DFT results

Q: What does r²SCAN give for hexagonal NaNbS2 (space group P6_3/mmc, No. 194)?
A: The volume per atom is 17.9 Å³/atom.
When it is measured, the volume is 17.81 Å³/atom (diffraction).